{"compound": "orthorhombic MgAg2SnTe4", "space_group": "Aem2, orthorhombic", "method": "r2SCAN", "volume [Å³ per atom]": 34}
{"compound": "CoPdAs", "space_group": "P4/nmm", "method": "PET-OMat-S (machine-learned potential)", "volume [Å³ per atom]": 14}
{"compound": "orthorhombic Ta3W3Mo2", "space_group": "Immm, orthorhombic", "method": "r2SCAN", "volume [Å³ per atom]": 17}
{"compound": "trigonal MgHg5SeTe5", "space_group": "P3m1, trigonal", "system": "-1.5% uniaxial deformation along [1-100]", "method": "LAK", "volume [Å³ per atom]": 36}
{"compound": "tetragonal Mg2TiO4", "space_group": "P4122, tetragonal", "method": "rigid-ion Morse (force field)", "volume [Å³ per atom]": 11}
{"compound": "tetragonal SrCaPt4Sb4", "space_group": "P4mm, tetragonal", "method": "PBEsol", "volume [Å³ per atom]": 23}
{"compound": "Nb", "space_group": "Fd-3m", "method": "HSE06", "volume [Å³ per atom]": 19, "measured": "Nb (Im-3m): volume = 18.07 Å³/atom (diffraction)"}
{"compound": "CoAl", "space_group": "P213", "method": "r2SCAN", "volume [Å³ per atom]": 12}
{"compound": "tetragonal AgSc4AlSe8", "space_group": "P-42m, tetragonal", "system": "-2.4% uniaxial deformation along [100]", "method": "HSE06", "volume [Å³ per atom]": 29}
{"compound": "FeSi-type PtAl", "system": "-1.6% uniaxial deformation along [001]", "method": "PBEsol", "volume [Å³ per atom]": 14}
{"compound": "hexagonal LaAu5", "space_group": "P6/mmm, hexagonal", "method": "PBEsol", "volume [Å³ per atom]": 20}
{"compound": "tetragonal CdSn4Se5", "space_group": "I4/mmm, tetragonal", "method": "LDA", "volume [Å³ per atom]": 26}
{"compound": "PdSn3P4", "space_group": "Pmm2", "method": "r2SCAN", "volume [Å³ per atom]": 24}
{"compound": "hexagonal Bi3CuSiSe7", "space_group": "P63, hexagonal", "method": "PET-MAD-S 1.6+D3(BJ) (machine-learned potential)", "volume [Å³ per atom]": 25}
{"compound": "tetragonal Hf4CoNi3Ge4", "space_group": "I-42m, tetragonal", "method": "PBEsol", "volume [Å³ per atom]": 15}
{"compound": "ZnGaSnBi3", "space_group": "Imm2", "method": "PBEsol", "volume [Å³ per atom]": 33}
{"compound": "monoclinic CdAsP", "space_group": "C2, monoclinic", "method": "PET-OMAD-S (machine-learned potential)", "volume [Å³ per atom]": 20}
{"compound": "tetragonal Ti2Nb3Ni5", "space_group": "P4/mmm, tetragonal", "method": "HSE06", "volume [Å³ per atom]": 14}
{"compound": "cubic Ba2IrN6", "space_group": "Fm-3m, cubic", "method": "HSE06", "volume [Å³ per atom]": 15}
{"compound": "tetragonal Cu2ZnGeTe4", "space_group": "I-42m, tetragonal", "method": "r2SCAN", "volume [Å³ per atom]": 27}
{"compound": "orthorhombic SnSi2O6", "space_group": "C222, orthorhombic", "method": "MACE-MPA-0 (machine-learned potential)", "volume [Å³ per atom]": 16}
{"compound": "rhombohedral Hf3Cu2AgS8", "space_group": "R-3m, rhombohedral", "method": "r2SCAN+SOC", "volume [Å³ per atom]": 20}
{"compound": "Mg4La4N4SO3", "space_group": "Cm", "system": "+3% biaxial strain in the (001) plane", "method": "PET-OMAD-S+D3(BJ) (machine-learned potential)", "volume [Å³ per atom]": 17}
{"compound": "tetragonal Ag2CdSiTe4", "space_group": "I-42m, tetragonal", "method": "PBEsol", "remark": "doubtful: it relaxed to a cell whose proportions differ from the given one's by over 8%", "volume [Å³ per atom]": 31}
{"compound": "tetragonal Au4In", "space_group": "I4/m, tetragonal", "method": "PET-OMAD-S (machine-learned potential)", "volume [Å³ per atom]": 18}
{"compound": "monoclinic Cd2SnZn2Te5", "space_group": "Cm, monoclinic", "system": "ordered, space group Cm, 53% unlike pairs", "method": "PET-MAD-S 1.6 (machine-learned potential)", "volume [Å³ per atom]": 34}
{"compound": "tetragonal InFeIr2", "space_group": "P4/mmm, tetragonal", "system": "ordered, space group P4/mmm, 33% unlike pairs", "method": "MACE-MPA-0 (machine-learned potential)", "volume [Å³ per atom]": 15}
{"compound": "tetragonal PtNi4", "space_group": "I4/m, tetragonal", "system": "+2.4% (001) biaxial strain", "method": "PBEsol", "volume [Å³ per atom]": 12}
{"compound": "cubic BaTiSe3", "space_group": "Pm-3m, cubic", "method": "r2SCAN", "volume [Å³ per atom]": 26}
{"compound": "tetragonal Cu2CrSe4", "space_group": "I-42m, tetragonal", "system": "+1% uniaxial deformation along [001]", "method": "r2SCAN+rVV10", "volume [Å³ per atom]": 22}
{"compound": "tetragonal HfPd2In", "space_group": "P4/mmm, tetragonal", "system": "+0.75% uniaxial deformation along [100]", "method": "HSEsol", "volume [Å³ per atom]": 18}
{"compound": "β-V2O5", "space_group": "P21/m, monoclinic", "system": "-1% (001) biaxial strain", "method": "rev-vdW-DF2", "volume [Å³ per atom]": 11, "measured": "unstrained V2O5 (Pmmn): volume = 12.91 Å³/atom (diffraction)"}